Computed values

r2SCAN predicts that the (001) facet of Zr₇Na₂N₁₀ [P2₁/m] (remark: may be polar) has a surface energy σ of 1.9 J/m2.
r2SCAN predicts that ErPrS₃ [P2₁/m] has a formation energy from the elements of -2.4 eV atom⁻¹.
r²SCAN+rVV10 gives Sc₃₃As₈S₃₂ [C2/m] a magnetic moment per atom of 0.0 Bohr magnetons per atom.
r2SCAN gives Al₁₂Ru₄Zr₃ [P6₃/mmc] a magnetic moment per atom of 0.0 Bohr magnetons per atom.
r²SCAN+rVV10 gives RbNaBa5Sc4Sn4 [I4mm] an average surface energy γ_avg of the Wulff particle of 0.36 J/m2, a Wulff area ratio A_{hkl}/A_total for the dominant form of 62 %, an ECS flatness of 3.23, a crystal elongation from the Wulff construction of 1, a Wadell sphericity of the Wulff polyhedron of 0.73 and a nanoparticle formation energy (size 5 nm) of -0.406 eV atom⁻¹.
HSE06 gives BaTa2O6 [Fm-3m] a calculated minimum direct band gap of 3.43 eV. As measured, BaTa2O6 (tetragonal, P4/mbm) has a band gap of 3.8 eV.
r2SCAN gives TiMnSi [P-62m] a ρ_calc of 5.07 g/cc, an energy relative to competing phases of -94 meV/atom, a cohesive energy Ec of 4.85 eV atom⁻¹ and a density of states at the Fermi level of 0.44 per eV per atom.
HSE06+D3 predicts that SiSe₂ [P4₂/nmc] has a V/N of 24 Å^3/atom. Experimentally, SiSe2 (Ibam) has a volume of 28.25 Å³/atom (diffraction).
r2SCAN predicts that SnCrW [P4/nmm] has a maximum atomic magnetic moment μ_max of 2.26 Bohr magnetons, a magnetization of 0.00 T, a magnitude of the spin polarisation P at the Fermi energy of 0.00 % and a magnetic energy difference ΔE = E_other − EFM (lowest-energy other order) of -158 meV per magnetic atom.
HSE06 gives SnZn₁₁Te₈Se₄ [P1] a calculated band gap of 1.2 eV.
GW (G0W0 from r²SCAN) gives SnSrO₂ [Pmmn] (start: r²SCAN) a calculated band gap of 2.4 eV.
PET-MAD, on structures that it relaxed and DFT didn't gives the (021) facet of Ni₂MoWP₄ [Pmmn] (remark: on (021), C next to P and W, O to W) a CO dissociation barrier starting from the gas-phase molecule, with energies and relaxed structures from a machine-learned interatomic potential of 0.72 eV, a CO dissociation barrier from the adsorbed state, with energies and relaxed structures from a machine-learned interatomic potential of 2.69 eV, a MLIP transition-state energy for CO dissociation on MLIP-relaxed structures of 0.72 eV and a MLIP energy of adjacent coadsorbed CO fragments (MLIP-relaxed structures) of -0.13 eV.